Calculated properties

formula; space group; system; functional; remark; result; experiment
Lu2O2S; P-3m1; with the lattice vectors of Sc2O2S; HSE06; -; calculated minimum direct band gap 4.522 eV; Lu2O2S (P-3m1): optical gap = 4.48 eV (at an unstated temperature, by diffuse reflectance, on a powder)
BeZn3S4; Amm2; -; r2SCAN; -; calculated minimum direct band gap 3.237 eV; -
hexagonal ZnTe; P63mc; under 2 GPa; HSE06; -; calculated minimum direct band gap 2.448 eV; ZnTe (P63mc): band gap = 2.3 eV (nanostructure, micro-photoluminescence of single nanowires at room temperature)
Na3Ag2AuF6; C2/m; -; r²SCANh; -; calculated minimum direct band gap 3.211 eV; -
SrCu2SiSe4; I-42m; on the lattice of CaCu2SiSe4; HISS; -; calculated minimum direct band gap 3.161 eV; -
Cd2Pb2SeTe3; P3m1; with the lattice vectors of Cd2Hg2SeTe3; BEEF-vdW; -; calculated minimum direct band gap 1.386 eV; -
ordered In0.25Ga0.75P; Pm; -; HSE06; -; calculated minimum direct band gap 1.833 eV; -
CdHg4S4Se; R3m; -; HSE06; -; calculated minimum direct band gap 0.546 eV; -
Tl2SeI4; I4/mmm; -; HSE06; -; calculated minimum direct band gap 2.198 eV; -
CdZn2O3; P3m1; -; LDA+U; doubtful: the gap is so narrow that the bands may be crossed or inverted; calculated minimum direct band gap 0.049 eV; -
LaTeO3F; P-1; -0.5% uniaxial strain along [100]; TM; -; calculated minimum direct band gap 3.948 eV; -
Ca3N2; P-3m1; ε_biax = -1.2% in the (10-10) plane; TPSSh; -; "calculated minimum direct band gap 2.588 eV; strain-induced change in total energy 0.778 meV atom⁻¹; avg. in-plane stress (+ = tension) -0.499 GPa"; unstrained Ca3N2 (α, anti-bixbyite, Ia-3): band gap = 1.55 eV
ScCuSnS3; P21/m; with the lattice vectors of YCuSnS3; HSE06; -; calculated minimum direct band gap 2.009 eV; -
InGaAl2N4; R3m; ε_biax = -1.2% in the (0001) plane; SCAN+rVV10; -; calculated minimum direct band gap 1.316 eV; -
Ca3SSe2; P-3m1; at 1 GPa; PBEsol; -; calculated minimum direct band gap 2.742 eV; -
α-GeSe; Pnma; ε_biax = -1% in the (001) plane; HSE06; -; calculated minimum direct band gap 1.419 eV; unstrained GeSe (Pnma): smallest direct gap = 1.15 eV (single crystal, room-temperature absorption)
wolframite-type GaTaO4; P2/c; +2.4% biaxial strain parallel to (001), zero out-of-plane strain; GW (G₀W₀@HSE06); -; calculated minimum direct band gap 5.831 eV; -
Cd5HgSe4Te2; P3m1; +3% uniaxial strain along [11-20]; r2SCAN; doubtful: the gap is so narrow that the bands may be crossed or inverted; calculated minimum direct band gap 0.069 eV; -
calcite-type MgCO3; -; ε_biax = -1.5% in the (0001) plane; HSE06@PBE; -; calculated minimum direct band gap 7.634 eV; -
Be2Cd3STe4; Imm2; at 2 GPa; HSEsol; -; calculated minimum direct band gap 1.812 eV; -
NaH2N; P21/m; -; HSE06; -; calculated minimum direct band gap 3.499 eV; -
ScAlTa2O8; P2/m; -; LDA; -; calculated minimum direct band gap 2.167 eV; -
YScO4; Cm; under 6 GPa; HSE06; -; calculated minimum direct band gap 5.736 eV; -
RbKSeS; P3m1; -; PBEsol; -; calculated minimum direct band gap 1.379 eV; -